First-principles data

Within r²SCAN+D3(BJ), PtSSe in C2/m, #12 (+2.4% biaxial strain in the (100) plane) (remark: without LO-TO splitting) is found to have a top optical phonon of 328 cm-1.
Within r²SCAN, Li4Mg2ZnCdAs4 in I-42m is found to have a volume of 19.2 Å³/atom.
Within rVV10, PtHfTiSe6 in P312, #149 is found to have a volume of 24.0 Å³/atom.
Within revTPSS, SrGeO3 in Pm-3m is found to have a volume of 11.3 Å³/atom. Experiment gives SrGeO3 (C2/c) a volume of 15.91 Å³/atom (293 K, diffraction).
Within r²SCAN, InHg2AgTe4 in I-42m, #121 is found to have a lattice constant a of 6.544 Å, a lattice constant c of 12.99 Å, a density of 6.768 g/cm³ and a mean distance to the nearest neighbour of 2.808 Å.
Within LDA, GaBP2 in R3m, #160 (+3% uniaxial strain along [1-100]) is found to have an energy relative to the unstrained cell of 7.682 meV/atom and a uniaxial stress, positive in tension of 5.350 GPa.
Ba2CdF6 in P-3m1 was studied in PBEsol (remark: without LO-TO splitting), where its top optical phonon equals 435 cm-1.
Within HSE06+D3, orthorhombic silicon disulfide (-1.5% uniaxial strain along [100], other dimensions held) (remark: doubtful: the k-points may have missed a band edge, or a crossing of bands) is found to have a computed band gap of 4.04 eV.
Zr2VSe6 in P-31m, #162 was studied in BEEF-vdW, where its density of states within about 0.4 eV of the Fermi level equals 0.480 states/eV per atom, its spin polarisation near the Fermi level equals 73.26 % and its largest spin moment on one atom equals 1.322 μB.
Within r²SCAN, FeZn5V2 in C222, #21 (remark: doubtful: two programs disagree under PBEsol) is found to have a volume of 13.4 Å³/atom.
Within r²SCAN+rVV10, NbTaHfC3 in P-3m1, #164 is found to have a density of states within about 0.4 eV of the Fermi level of 0.289 states/eV per atom.
Rh2InSi in P4/mmm, #123 was studied in HSE12s, where its density of states within about 0.2 eV of the Fermi level equals 0.217 states/eV per atom and its mean Fermi velocity equals 7.616 10⁵ m/s.
Within HISS, MoTi4HfN6 in P4/mmm, #123 is found to have a density of states within about 0.4 eV of the Fermi level of 0.371 states/eV per atom.
Within LDA, SrBr2 in Pnma is found to have a computed band gap of 4.64 eV.
CdZnCsBO3Cl2 in R3, #146 was studied in r²SCAN, where its density equals 3.252 g/cm³, its mean distance to the nearest neighbour equals 1.978 Å, its lattice constant a equals 5.138 Å, its lattice constant c equals 29.50 Å, its mean distance from Zn to its 3 nearest neighbours equals 1.947 Å and its mean distance from Cd to its 3 nearest neighbours equals 2.182 Å.
lithium hexafluoroantimonate(V) in Fm-3m, #225 was studied in HSE06+BSE, where its binding energy of the lowest direct exciton equals 3.495 eV, its energy of the lowest bright exciton equals 5.070 eV and its refractive index at 589 nm with excitons equals 1.443.